Calculated properties

r2SCAN+rVV10 run on PtMo2Se4Te2 [P3m1] finished: cell volume per atom = 23 Å³ per atom
optB88-vdW run on L12 TiPt3, uniaxially strained by -1% along [001] finished: cell volume per atom = 15 Å³ per atom [lab value: unstrained TiPt3 (Pm-3m): volume 14.80 Å³/atom (diffraction)]
GGA-PBEsol run on ZnP2 (zinc diphosphide) [Pna2_1], under 20 GPa finished: cell volume per atom = 16 Å³ per atom [lab value: ZnP2 (P41212) at ambient pressure: volume 19.99 Å³/atom (diffraction)]
GGA-PBEsol run on LaGa2 [P6/mmm] finished: cell volume per atom = 23 Å³ per atom [lab value: volume 23.71 Å³/atom (diffraction)]
r2SCAN meta-GGA run on Hf3NbCN3 [Amm2], ε_biax = -1.5% in the (001) plane finished: cell volume per atom = 11 Å³ per atom
r2SCAN meta-GGA run on NaSbO3 (sodium antimonate) [Cmcm], uniaxially strained by -1% along [010] finished: cell volume per atom = 11 Å³ per atom [lab value: unstrained NaSbO3 (R-3): volume 12.92 Å³/atom (diffraction)]
HSE06 hybrid DFT run on PbHfS3 [Pm-3m] finished: cell volume per atom = 24 Å³ per atom [lab value: PbHfS3 (Pnma): volume 23.40 Å³/atom (diffraction)]
r2SCAN+rVV10 run on NaIn4I5 [R-3m], ε_biax = +3.6% in the (0001) plane finished: cell volume per atom = 40 Å³ per atom
HSE06 hybrid DFT run on Ca2BiInS5 [Cmc2_1], under 4 GPa finished: cell volume per atom = 22 Å³ per atom
MACE-MPA-0+D3(BJ) (machine-learned potential) run on Zn2CdTe3 [Cmc21] finished: cell volume per atom = 31 Å³ per atom
MACE-MPA-0 (machine-learned potential) run on SrCr2O5 [P2_1/m] (remark: doubtful: it relaxed to a cell whose proportions differ from the given one's by over 8%) finished: cell volume per atom = 14 Å³ per atom
rev-vdW-DF2 run on Mo2W2S7Te [P3m1], uniaxially strained by +1.6% along [11-20] finished: cell volume per atom = 19 Å³ per atom